Computed values

When unstrained Mg2Si (antifluorite, Fm-3m) is measured, the band gap is 0.77 eV (0 K, indirect). When beta-magnesium silicide (uniaxial [001] strain of +2.4%, laterally clamped) is calculated with r2SCANh, the calculated band gap is 0.73 eV.

We ran hybrid DFT (HSE06) on AlTaO4 in Cmmm and found that its calculated band gap is 3.56 eV.

Experimentally, Pb0.8Sn0.2Te (alloy, Fm-3m) has a band gap of 0.21 eV (300 K, p-type, electrolyte contact, near-surface region, capacitance-voltage extrapolation). We ran r2SCAN+rVV10 on Pb4SnTe5 in R-3m (-2% biaxial strain in the (0001) plane) and found that its calculated band gap is 0.37 eV.

In the lab, unstrained RuO2 (rutile, P42/mnm) shows a band gap of 0 eV (metallic, no gap). When rutile-type ruthenium dioxide ((110) in-plane biaxial strain of +2%) is calculated with DFT (LDA), the calculated band gap is 0.00 eV.

We ran DFT (LDA) on AgI6LiPb2 in R3, rhombohedral (under 4 GPa) and found that its calculated band gap is 2.25 eV.

Measurements on unstrained MoO3 (Pnma) find a band gap of 2.9 eV. When molybdenum trioxide in P63, hexagonal ((10-10) in-plane biaxial strain of -2.4%) is calculated with hybrid DFT (HSE06), the calculated band gap is 3.41 eV.

We ran hybrid DFT (HSE06) on Al2In3N3P2 in Cm, monoclinic and found that its calculated band gap is 0.45 eV.

Measurements on C2FeN2S2 (C2/m) find a band gap of 3.2 eV (powder, diffuse reflectance). When C2FeN2S2 in C2/m, monoclinic is calculated with r2SCAN+rVV10 (remark: not the ground state), the calculated band gap is 0.36 eV.

When AlTi4 in I4/m, tetragonal (fixed Zr4Al cell) is calculated with hybrid DFT (HSE06), the calculated band gap is 0.00 eV.

We ran HSE12s on Cd2InN in P63/mmc, hexagonal and found that its calculated band gap is 0.00 eV.

We ran evGW0@r2SCAN on As2GeKRb in Ima2, orthorhombic and found that its calculated band gap is 2.00 eV.

We ran DD-r2SCANH on AuInSe2 in P1, triclinic and found that its calculated band gap is 2.37 eV.